Calculated properties

formula; symmetry; observed; functional; calculated band gap [eV]
rhombohedral Ag6F8Sr; R-3, no. 148; -; RS-DDH; 3.30
hexagonal NbSe; P-6m2, no. 187; -; LDA; 0.00
CaLaRh2; Fm-3m; -; r2SCAN+rVV10; 0.00
bcc K; -; band gap 0 eV (a metal, no gap); HISS; 0.00